{"compound": "TaCu5", "space_group": "P-62m", "system": "+2% [0001] uniaxial strain", "method": "r²SCAN", "theoretical band gap [eV]": 0.00}
{"compound": "ThSeF2", "space_group": "Pmmn", "system": "constrained to the ThSF2 lattice", "method": "DD-r2SCANH", "theoretical band gap [eV]": 3.93}
{"compound": "K2PdCd2Cl8", "space_group": "C2/m", "method": "vdW-DF3-opt2", "theoretical band gap [eV]": 1.83}
{"compound": "CoPd4In5", "space_group": "P4/mmm", "method": "LDA", "theoretical band gap [eV]": 0.00}
{"compound": "Ga4AsBi3", "space_group": "R3m", "method": "HSE06", "theoretical band gap [eV]": 0.00}
{"compound": "MnFe3", "space_group": "Pmma", "system": "under uniaxial strain of +4.5% in the [100] direction, other dimensions fixed", "method": "HSE06", "theoretical band gap [eV]": 0.00}
{"compound": "Ba3SSe2", "space_group": "P-3m1", "system": "(11-20) plane strained biaxially by +2%", "method": "GW (G0W0 from r2SCAN)", "theoretical band gap [eV]": 3.41}
{"compound": "orthorhombic cesium lead tribromide", "space_group": "Pnma", "system": "+1% [001] uniaxial strain", "method": "HSE06", "theoretical band gap [eV]": 3.76}
{"compound": "Zr2WGe6", "space_group": "C222", "method": "HSEsol", "theoretical band gap [eV]": 0.00}
{"compound": "hydrogen bromide phase III", "system": "(001) plane strained biaxially by -1.2%", "method": "PBEsol+D3(BJ)", "theoretical band gap [eV]": 4.66}
{"compound": "NbPd2", "space_group": "Immm", "system": "under 3 GPa", "method": "PBEsol", "theoretical band gap [eV]": 0.00}
{"compound": "Ga2TeSe", "space_group": "P-3m1", "system": "P-3m1 order with 0% unlike pairs", "method": "evGW@r2SCAN", "theoretical band gap [eV]": 1.52, "measured": "GaTe0.5Se0.5 (alloy, monoclinic, C2/m): band gap = 1.8 eV (nanostructure, photoluminescence)"}
{"compound": "hexagonal strontium nickelate", "system": "under 6 GPa", "method": "r2SCAN+rVV10", "theoretical band gap [eV]": 1.63}
{"compound": "Cd3Zn4SSe6", "space_group": "Cm", "system": "+1.5% [010] uniaxial strain", "method": "HSE06", "theoretical band gap [eV]": 1.95}
{"compound": "In6TeSe2S3", "space_group": "P3m1", "system": "-3% [11-20] uniaxial strain", "method": "HSE06+D3", "theoretical band gap [eV]": 0.52}
{"compound": "Hf2ZrVMn2Si4", "space_group": "Cm", "system": "under uniaxial strain of +2.4% in the [010] direction, other dimensions fixed", "method": "HSE06", "theoretical band gap [eV]": 0.00}
{"compound": "Te2SeSO8", "space_group": "Cm", "system": "-0.5% [010] uniaxial strain", "method": "GW (G0W0 from r2SCAN)", "theoretical band gap [eV]": 4.73}
{"compound": "Ti2Co3NiSiGe3", "space_group": "P1", "system": "under uniaxial strain of +2% in the [100] direction, other dimensions fixed", "method": "PBEsol", "theoretical band gap [eV]": 0.00}
{"compound": "Y2IrCu3", "space_group": "R-3m", "system": "on the lattice of Y2IrNi3", "method": "PBEsol", "theoretical band gap [eV]": 0.00}
{"compound": "V5Se4", "space_group": "I4/m", "system": "constrained to the Ta5Se4 lattice", "method": "PBEsol", "theoretical band gap [eV]": 0.00}
{"compound": "HgCu5", "space_group": "P-62m", "method": "TM", "theoretical band gap [eV]": 0.00}
{"compound": "TiAl4", "space_group": "I4/m", "method": "WC", "theoretical band gap [eV]": 0.00}
{"compound": "Cl (chlorine)", "space_group": "P2_1/c", "method": "rev-vdW-DF2", "theoretical band gap [eV]": 1.94}
{"compound": "BeGa2Te4", "space_group": "I-4", "system": "-1% biaxial strain in the (001) plane", "method": "RS-DDH", "theoretical band gap [eV]": 1.43}